compound	space group	system	measured	functional	ionization potential [eV]
GaInNSb	Pmn2_1, no. 31	(100)-oriented surface, d_slab = 9.6 Å	-	DFT (PBEsol)	4.73
MnNaRb2O4	P2_1/m, no. 11	(010)-oriented surface, d_slab = 11.9 Å	-	HSEsol	5.18
SiTe2	-	nanosheet	-	DFT-LDA	5.31
imiterite (HgAg2S2)	P2_1/c, no. 14	(010)-oriented surface, d_slab = 7.9 Å	-	PBEsol+D3(BJ)	5.15
RbCrVCl6	P312	(11-20) surface, 12.4 Å film	-	DFT (PBEsol)	4.86
CsBeF3	P212121	(001) surface, 19.4 Å film	-	DFT (r2SCAN)	7.61
antimonselite (Sb2Se3)	-	nanosheet, N = 2 layers	Sb2Se3 (orthorhombic, Pbnm setting, Pnma): ionisation energy 5.13 eV ((100) face, XPS valence band edge and secondary electron cut-off)	rev-vdW-DF2	5.21
Pb3S2I2	C2/m, no. 12	(110)-oriented surface, d_slab = 12.3 Å	-	HLE17	6.71
Na3BrI2	I4/mmm, no. 139	(110)-oriented surface, d_slab = 6.3 Å	-	DFT (PBEsol)	6.25
Mg2CdZnO4	P3m1	(11-20) surface, 6.7 Å film	-	DFT-LDA	5.87
PbHfSr2O6	P2_1/c, no. 14	(010)-oriented surface, d_slab = 8.8 Å	-	HISS	7.56
SnGe2Se2Te	Cmc2_1, no. 36	(010)-oriented surface, d_slab = 9.1 Å	-	DFT-LDA	4.83